Calculated properties

According to PBE, CsCuHfS3 (space group Cmcm) has a net spin moment of 0.0 μB per atom. At the PBEsol level, CoIr (space group P4/mmm) shows a largest atom-resolved magnetic moment of 0.85 Bohr magnetons, a magnetization of 0.45 T, a Fermi-level spin polarization magnitude of 12 % and a magnetic energy difference ΔE = E_other − EFM (lowest-energy other order) of 9 meV per magnetic atom. According to r2SCAN+rVV10, NaNi2AlO6 (space group C2/c) has a ΔEf of -1.7 eV atom⁻¹. According to HSE06, NaSbO2 (space group C2/c) has a ΔEf of -1.5 eV atom⁻¹. According to r2SCAN, Mn3Co2ZnSb3 (space group Imm2) has a ΔEf of -0.1 eV atom⁻¹. At the HSE06 level, BaSnS2 (space group P21/c) shows a calculated E_gap of 2.4 eV. In the lab, it shows a band gap of 2.4 eV (monoclinic). According to HSE06, Cs2NaTiF6 (space group Fm-3m) has a calculated direct band gap of 3.32 eV. According to r2SCAN, NaTa3O8 (space group I-4) has a density of 8.79 g/cm^3, an energy relative to competing phases of 151 meV per atom and an E_coh of 6.85 eV atom⁻¹. According to r2SCAN, SrRhPdAs2 (space group I-4m2) has a density of 7.52 g/cm^3, an E_coh of 4.22 eV atom⁻¹ and a total DOS at the Fermi energy of 0.68 per eV per atom. At the r2SCAN level, Zr3AlN (space group Cmcm) shows a density of 5.97 g/cm^3, an energy relative to competing phases of -46 meV per atom, an E_coh of 6.19 eV atom⁻¹ and a total DOS at the Fermi energy of 0.51 per eV per atom. According to r2SCAN+rVV10, GeIBr2 (space group C2/m) has a net spin moment of 0.0 μB per atom. At the r2SCAN+rVV10 level, LiCuI2 (space group P3m1) shows a V/N of 29 Å^3/atom. At the r2SCAN+rVV10 level, selenium(IV) oxide (space group Cmce) shows a V/N of 16 Å^3/atom. When SeO2 (P42/mbc) is measured, the volume is 14.65 Å³/atom (173 K, diffraction). According to PBE, Ba3BiBO3 (space group P63/mmc) has a ΔEf of -2.3 eV atom⁻¹. At the r2SCAN+rVV10 level, niobium tin carbide MAX phase (space group P63/mmc) shows a ΔEf of -0.5 eV atom⁻¹. At the r2SCAN level, NaTl2Bi (space group Fm-3m) shows a V/N of 30 Å^3/atom. According to r2SCAN+rVV10, Ni2PdBr6 (space group P-31m) has a density of 5.43 g/cm^3, an energy relative to competing phases of 23 meV per atom and an E_coh of 3.15 eV atom⁻¹. At the r2SCAN level, InSiS3 (space group R-3) (no spin) shows a ΔEf of -0.7 eV atom⁻¹. According to r2SCAN, K2P3 (space group Fmmm) has a density of 1.98 g/cm^3, an energy relative to competing phases of -36 meV per atom and an E_coh of 2.94 eV atom⁻¹. According to r2SCAN+rVV10 fit to orders, LiCo2InS4 (space group P-3m1) (transition: Néel) has a Curie-Weiss temperature from energy mapping of -807 K. According to PBE, ZrGe2O6 (space group P-31m) has a ΔEf of -2.2 eV atom⁻¹. At the r2SCAN level, SrPd5 (space group P6/mmm) shows a density of 9.24 g/cm^3, an E_coh of 4.10 eV atom⁻¹ and a total DOS at the Fermi energy of 0.87 per eV per atom. Experiment gives it a density of 9.266 g/cm³ (Cu5Ca type). According to r2SCAN, IrSiP (space group Pmn21) (remark: the crystal is unstable) has a negative of the reaction energy for O2 uptake of 10.31 eV per molecule. According to a learned potential, which relaxed it where DFT didn't, Fe2HfN2 (space group P-3m1) has a MLIP-relaxed volume of 11.33 Å^3/atom, a ML-potential formation energy at its own relaxed geometry of -0.665 eV atom⁻¹ and a ML-predicted energy above hull at the ML-relaxed geometry of 187 meV per atom.